Computed values

formula & space group & system & method & remark & result & expt. \\
\hline
orthorhombic Pa2O4S & Cmmm & - & r²SCAN & - & total magnetic moment per atom 0.00 μ_B/atom & - \\
Ra2AcNbO6 & C2/m & - & GGA-PBEsol & - & calculated lowest direct bandgap 3.05 eV & - \\
alpha-La3Al11 & - & - & GGA-PBE & - & E_f -0.39 eV atom⁻¹ & formation enthalpy = -574 kJ/mol (powder, direct calorimetry) \\
CaF2 & Fm-3m & - & DD-r²SCANH & - & calculated bandgap 12.69 eV & band gap = 12.0 eV (approximate value) \\
rhombohedral MgZnTi2O6 & R3 & compare: mixture & PBE against the same mixture & - & PBE decomposition energy Ed (compound minus competing-phase mixture) 13 meV atom⁻¹ & - \\
tetragonal AcTh2PS4 & I4/mcm & - & r²SCAN+rVV10 & - & ρ 7.32 g/cc; formation energy with respect to competing phases 117 meV atom⁻¹; atomization energy per atom 6.22 eV atom⁻¹ & - \\
Rb2GeCl6 & Fm-3m & - & r²SCAN+rVV10 & - & E_f -1.71 eV atom⁻¹ & - \\
orthorhombic LiCaBi & Pnma & - & r²SCANh & - & cell volume per atom 25.9 A^3/atom & - \\
monoclinic NaTi2VO6 & P21/m & - & a learned potential, on a structure that the potential relaxed and DFT didn't & - & equilibrium volume V0 from ML force field relaxation only (no DFT relaxation) 12.70 A^3/atom; ΔEf with both energy and relaxation from an ML potential instead of DFT -2.903 eV atom⁻¹; MLIP energy above competing phases (MLIP-relaxed structure, no DFT relaxation) 23 meV atom⁻¹ & - \\
rhombohedral K2UTcO6 & R-3m & - & r²SCAN & - & cell volume per atom 15.3 A^3/atom & - \\
orthorhombic Li2S3 (dilithium trisulfide) & Cmcm & - & r²SCAN+rVV10 & - & ρ 1.74 g/cc; atomization energy per atom 3.29 eV atom⁻¹ & - \\
orthorhombic K2PtP2 & Cmcm & - & GGA-PBE & - & cell volume per atom 25.5 A^3/atom & - \\
hexagonal Nd5Fe4Ni15B6 & P6/mmm & - & r²SCAN & 4f moments left out; the magnetic order is undecided & largest local moment 3.01 μ_B; saturation magnetisation μ_0M_s 0.00 T; spin polarization ratio at the Fermi energy (absolute value) 0.0 %; FM stabilisation energy against the most favourable competing order 0.0 meV per magnetic atom & - \\
K2NiF4-type Rb2MgF4 & I4/mmm & - & GGA-PBE & - & ρ 3.76 g/cc; formation energy with respect to competing phases -16 meV atom⁻¹; atomization energy per atom 4.18 eV atom⁻¹ & - \\
tetragonal Nb2Ir2GaGe & P-4m2 & - & GGA-PBE & - & cell volume per atom 18.3 A^3/atom & - \\
tetragonal CrTcSbO6 & P42nm & - & r²SCAN+U & - & total magnetic moment per atom 0.00 μ_B/atom & - \\